[DFT (r2SCAN)] MoFe3Co (space group Cm) (remark: doubtful): density of electronic states g(E) within roughly 0.4 eV on either side of the Fermi level = 0.573 states/eV per atom, degree of spin polarisation around EF = -9.35 %, maximum spin magnetic moment on a single atom = 2.728 Bohr magnetons
[DFT (PBEsol)] monoclinic Au₃Cu₃Pt₂ (space group P2/c), 2/2 SL: density of electronic states g(E) within roughly 0.4 eV on either side of the Fermi level = 0.393 states/eV per atom
[DFT (r2SCAN)] Hf4Co2NiPd (space group Pmm2), 1 + 1 superlattice: density of electronic states g(E) within roughly 0.4 eV on either side of the Fermi level = 0.695 states/eV per atom
[BEEF-vdW] tetragonal PtCoMoFe (space group P4/nmm), 1/1 SL: density of electronic states g(E) within roughly 0.4 eV on either side of the Fermi level = 0.928 states/eV per atom, degree of spin polarisation around EF = -28.24 %, maximum spin magnetic moment on a single atom = 2.797 Bohr magnetons
[r²SCAN+rVV10] orthorhombic NiZrGe (space group Pnma): density of electronic states g(E) within roughly 0.4 eV on either side of the Fermi level = 0.428 states/eV per atom
[WC] tetragonal CdAuSc₂ (space group P4/mmm): density of electronic states g(E) within roughly 0.4 eV on either side of the Fermi level = 0.941 states/eV per atom
[DFT (PBEsol)] HfNbSi2C4 (space group Pm), 1 + 1 superlattice: density of electronic states g(E) within roughly 0.4 eV on either side of the Fermi level = 0.293 states/eV per atom
[vdW-DF] orthorhombic copper germanium sulphide (space group Imm2): density of electronic states g(E) within roughly 0.4 eV on either side of the Fermi level = 0.126 states/eV per atom
[DFT (PBEsol)] orthorhombic Pd₃Ni₃V₂ (space group Pmmn), 2/2 SL: density of electronic states g(E) within roughly 0.4 eV on either side of the Fermi level = 0.870 states/eV per atom
[hybrid DFT (HSE06)] Ir3Ge2 (space group P-3m1): density of electronic states g(E) within roughly 0.4 eV on either side of the Fermi level = 0.186 states/eV per atom
[DFT (r2SCAN)] L10 PtCo (space group P4/mmm): density of electronic states g(E) within roughly 0.4 eV on either side of the Fermi level = 0.834 states/eV per atom, degree of spin polarisation around EF = -63.38 %, maximum spin magnetic moment on a single atom = 2.114 Bohr magnetons [lab value: ordered moment 1.7 μB (for Co, on a powder)]
[r²SCAN+D3(BJ)+SOC] orthorhombic TiTaSi₄ (space group F222), 1/1 SL: density of electronic states g(E) within roughly 0.4 eV on either side of the Fermi level = 0.260 states/eV per atom
[DFT (PBEsol)] MnVRh2 (space group P4/mmm), 3 + 3 superlattice (remark: not the ground state; doubtful): density of electronic states g(E) within roughly 0.4 eV on either side of the Fermi level = 1.211 states/eV per atom, maximum spin magnetic moment on a single atom = 3.114 Bohr magnetons
[DFT (PBEsol)] orthorhombic Cu₂LaCaGe₄ (space group Amm2): density of electronic states g(E) within roughly 0.4 eV on either side of the Fermi level = 0.330 states/eV per atom
[DFT (r2SCAN)] YGaGe (space group P2/c), 2 + 2 superlattice: density of electronic states g(E) within roughly 0.4 eV on either side of the Fermi level = 0.345 states/eV per atom
[DFT (PBEsol)] MgCo2Zn3Sn2 (space group P3m1): density of electronic states g(E) within roughly 0.4 eV on either side of the Fermi level = 0.489 states/eV per atom
[DFT (r2SCAN)] tetragonal InPdCoTi (space group P4/nmm): density of electronic states g(E) within roughly 0.4 eV on either side of the Fermi level = 0.564 states/eV per atom, degree of spin polarisation around EF = 8.04 %, maximum spin magnetic moment on a single atom = 1.163 Bohr magnetons
[optB88-vdW] hexagonal Pt₂YGe (space group P6₃/mmc): density of electronic states g(E) within roughly 0.4 eV on either side of the Fermi level = 0.427 states/eV per atom
[SCAN] hexagonal Ni₄LuYSb₂ (space group P-6m2), 1/1 SL: density of electronic states g(E) within roughly 0.4 eV on either side of the Fermi level = 0.584 states/eV per atom
[DFT (PBEsol)] Ti3Pt (space group Pm-3m): density of electronic states g(E) within roughly 0.4 eV on either side of the Fermi level = 1.504 states/eV per atom
[DFT (PBEsol)] Ta3Ti3Ge2 (space group R32), 1 + 1 superlattice: density of electronic states g(E) within roughly 0.4 eV on either side of the Fermi level = 1.217 states/eV per atom
[DFT-LDA] IrPb2 (space group Fm-3m): density of electronic states g(E) within roughly 0.4 eV on either side of the Fermi level = 0.484 states/eV per atom
[DFT (r2SCAN)] trigonal SnHfTe₄ (space group P3m1), 1/1 SL: density of electronic states g(E) within roughly 0.4 eV on either side of the Fermi level = 0.256 states/eV per atom
[WC] TaVSi4 (space group P4/nmm), 2 + 2 superlattice: density of electronic states g(E) within roughly 0.4 eV on either side of the Fermi level = 0.371 states/eV per atom
[DFT (PBEsol)] tetragonal LaCaTeSe (space group P4mm), 4/4 SL: density of electronic states g(E) within roughly 0.4 eV on either side of the Fermi level = 0.414 states/eV per atom
[LAK] hcp palladium (space group P6₃/mmc): density of electronic states g(E) within roughly 0.4 eV on either side of the Fermi level = 1.798 states/eV per atom
[r²SCAN+rVV10] MnIr2Co (space group P4/mmm) (remark: doubtful): density of electronic states g(E) within roughly 0.4 eV on either side of the Fermi level = 0.768 states/eV per atom, degree of spin polarisation around EF = 39.17 %, isotropic shear modulus μ (Hill approximation) = 131.9 GPa, polycrystalline Young's modulus (Hill) = 332.8 GPa, elastic tensor component C11 = 357.3 GPa, elastic tensor component C12 = 127.0 GPa
[MS-B86bl] rhombohedral Pt₃Pd₃Ti₂ (space group R-3m), 2/2 SL (remark: doubtful: the average over energy may be far from the value at the Fermi level itself, and can even change the other way): density of electronic states g(E) within roughly 0.4 eV on either side of the Fermi level = 0.575 states/eV per atom
[DFT (r2SCAN)] Y2CdZn (space group Pmma): density of electronic states g(E) within roughly 0.4 eV on either side of the Fermi level = 0.775 states/eV per atom
[v2-sregTM] LiPdCu6 (space group P4/nmm), 2 + 2 superlattice: density of electronic states g(E) within roughly 0.4 eV on either side of the Fermi level = 0.319 states/eV per atom
[MS-PBEl] orthorhombic Ru₂Si (space group Pnma): density of electronic states g(E) within roughly 0.4 eV on either side of the Fermi level = 0.738 states/eV per atom
[SCAN+rVV10] monoclinic strontium superoxide (space group P2/m): density of electronic states g(E) within roughly 0.4 eV on either side of the Fermi level = 1.052 states/eV per atom